Calculated properties

With r2SCAN, we obtain for Y3AlTe6 (space group R-3, No. 148) (P = 1 GPa) a calculated smallest direct gap of 1.398 eV. With r2SCAN, we obtain for Hf4Sb2AsP (space group P-3m1, No. 164) a lattice constant a of 3.853 Å, a lattice constant c of 13.13 Å, a density of 10.46 g/cm³ and a mean distance to the nearest neighbour of 2.692 Å. With PBEsol, we obtain for Ba2Y2O4IBr (space group P4mm, No. 99) a volume of 23 Å³ per atom. With PBEsol+D3, we obtain for MgCd2Se3 (space group P3m1) (on the lattice of MgCd2S3) a mean electron mass of 0.12 electron masses. With r²SCAN+rVV10, we obtain for Pb4Ga4GeS12 (space group P-421c) (+1.2% biaxial strain in the (001) plane) a volume of 24 Å³ per atom. Experiment gives unstrained Pb4Ga4GeS12 (P-421c) a volume of 23.43 Å³/atom (293 K, diffraction). With HSE06, we obtain for CsMg3ZnPAs2 (space group Pmm2) (-0.5% biaxial strain in the (010) plane) a mean electron mass of 0.31 electron masses. With optB88-vdW, we obtain for GaAl3P2As2 (space group Cmm2, No. 35) (remark: doubtful: it includes the strain energy of another functional's geometry) an energy of formation of -0.6 eV per atom. Calculations on CdGeBi2 (space group I-42d, No. 122) (with the lattice vectors of HgGeBi2) with r2SCAN yield a density of states within about 0.2 eV of the Fermi level of 0.074 states/eV per atom. With GFN1-xTB (tight binding), we obtain for Ge3SnC4 (space group Pm, No. 6) a volume of 14 Å³ per atom. Calculations on MgZr2Mo (space group P4/mmm) (+0.75% uniaxial strain along [001]) with r2SCAN yield a lattice constant a of 3.434 Å, a lattice constant c of 7.019 Å, a density of 6.074 g/cm³, a mean distance to the nearest neighbour of 2.935 Å, a shortest distance from Mo to its first shell of neighbours of 2.869 Å and a longest distance from Mo to its first shell of neighbours of 2.869 Å. With PET-OMAD-S (machine-learned potential), we obtain for PbHg4S5 (space group P3m1, No. 156) (remark: without LO-TO splitting) a top optical phonon of 277 cm⁻¹. With HSE06, we obtain for NpCuSe2 (space group P21/c, No. 14) a largest spin moment on one atom of 3.696 μB. With HSE06, we obtain for Nb2Co5NiAl4 (space group I4/mmm) a volume of 12 Å³ per atom. With HSE06, we obtain for L12 Ni3Al (uniaxial ε_[111] = +1.6%, ε_⊥ = 0) a net moment of 0.3 μB per atom. Measurements on unstrained Ni3Al (Pm-3m) find a saturation moment per atom of 0.0563 μB (magnetization measurement). Calculations on NaCl-type NpN with PBEsol yield a bulk modulus of 199 GPa. Calculations on Ti2SiN (space group R-3m, No. 166) (with the lattice vectors of Ti2GeN) with LDA yield a density of states within about 0.2 eV of the Fermi level of 0.726 states/eV per atom and a mean Fermi velocity of 3.776 10⁵ m/s. With MACE-MPA-0 (machine-learned potential), we obtain for Sc2RuIr (space group Fm-3m, No. 225) a longitudinal speed of sound in a polycrystal of 5.326 km/s, a transverse speed of sound in a polycrystal of 2.922 km/s and an elastic Debye temperature of 380.2 K. Calculations on Y2ZnSnO6 (space group C2/m, No. 12) (P = 2.5 GPa) with r2SCAN yield a median energy of the optical transitions of 9.072 eV. With MACE-MPA-0 (machine-learned potential), we obtain for Fe3CoPtNi7 (space group Pmmm, No. 47) (+1% isotropic strain within the (001) plane) an energy relative to the unstrained cell of 1.915 meV/atom and a mean in-plane stress, positive in tension of 2.562 GPa. With PBEsol, we obtain for CmPt2 (space group Fd-3m, No. 227) (uniaxial ε_[111] = +1%, ε_⊥ = 0) a density of states within about 0.2 eV of the Fermi level of 0.505 states/eV per atom, a largest spin moment on one atom of 6.698 μB, an energy relative to the unstrained cell of 1.783 meV/atom and a uniaxial stress, positive in tension of 2.991 GPa. With HSE06, we obtain for MnZnF4 (space group P-1, No. 2) (remark: not the ground state) a density of 4.412 g/cm³, a mean distance to the nearest neighbour of 2.036 Å, a lattice constant a of 7.160 Å, a lattice constant b of 7.156 Å and a lattice constant c of 7.530 Å. With PET-MAD-S 1.6 (machine-learned potential), we obtain for TaRu4Al3 (space group Cmmm, No. 65) a volume of 14 Å³ per atom. Calculations on VAu2 (space group Immm, No. 71) with r2SCAN (remark: not the ground state; doubtful: it relaxed to a cell whose proportions differ from the given one's by over 8%) yield a Poisson's ratio (Hill average) of 0.360, a longitudinal speed of sound in a polycrystal of 3.623 km/s, a transverse speed of sound in a polycrystal of 1.693 km/s and an elastic Debye temperature of 221.9 K. With HSE06+D3, we obtain for SnTiBr6 (space group C2/m, No. 12) (with the lattice vectors of SnZrBr6) a calculated smallest direct gap of 1.694 eV, a shear modulus (Hill average) of 6.75 GPa, a Young's modulus (Hill average) of 16.42 GPa and a Poisson's ratio (Hill average) of 0.217. With PET-MAD-S 1.6 (machine-learned potential), we obtain for MgAt2 (space group I-42d, No. 122) (remark: doubtful: it relaxed to a cell whose proportions differ from the given one's by over 8%) an elastic constant C44 of 7.31 GPa, a Poisson's ratio (Hill average) of 0.287, a longitudinal speed of sound in a polycrystal of 1.681 km/s, a transverse speed of sound in a polycrystal of 0.918 km/s and an elastic Debye temperature of 86.42 K. Calculations on NbO2 (space group Fm-3m) with PBEsol+DMFT yield a calculated band gap of 0.3 eV. Experiment gives NbO2 (I41/a) a band gap of 0.88 eV. Calculations on Nb2SSeTe2 (space group P3m1, No. 156) with r²SCAN+rVV10 yield a volume of 24 Å³ per atom. Calculations on Hf2In2C (space group R-3m, No. 166) with r2SCAN yield a density of states within about 0.2 eV of the Fermi level of 0.331 states/eV per atom. With GFN1-xTB (tight binding), we obtain for an ultrathin sheet of NbS2 (uniaxial strain of +2% in the sheet plane, transverse to the shortest primitive vector) a lowest optical phonon at the zone centre (negative if imaginary) of 105.7 cm⁻¹. Calculations on CdHg2Zn2Se5 (space group R3m, No. 160) (R3m atomic arrangement with 12% mixed pairs) with r2SCAN yield a calculated band gap of 0.3 eV. Calculations on Mg2TiS4 (space group P-3m1) with PBEsol yield a lowest optical phonon at the zone centre (negative if imaginary) of 90.16 cm⁻¹, a mean electronic relative permittivity of 6.007 and a long-wavelength refractive index (mean over directions) of 2.451. Calculations on MnSe (space group P-3m1, No. 164) (-1% isotropic strain within the (0001) plane) with r²SCAN+rVV10 yield a calculated band gap of 1.4 eV. In experiments on unstrained MnSe (NaCl type, Fm-3m), the band gap is 2.5 eV.